Computed values

In experiments on NaClO3 (P213), the formation enthalpy is -365.77 kJ/mol (298 K). According to LAK, NaClO3 [P213] has an E_form of -0.77 eV atom⁻¹.

Experiment gives YOs2 (P63/mmc) a formation enthalpy of -74.4 kJ/mol (powder, direct synthesis calorimetry at 1473 K). According to PBE+D3, C14 YOs₂ has an E_form of -0.29 eV atom⁻¹.

As measured, Ni3S4 (Fd-3m) has a formation enthalpy of -301.11 kJ/mol (298 K). According to r2SCAN-L, spinel Ni₃S₄ has an E_form of -0.47 eV atom⁻¹.

When RhGe (Pnma) is measured, the formation enthalpy is -113.8 kJ/mol (direct synthesis calorimetry). At the PET-OMat (a learned potential that was trained on PBE), at its own relaxed structure and not DFT's level, MnP-type RhGe shows an E_form of -0.53 eV atom⁻¹.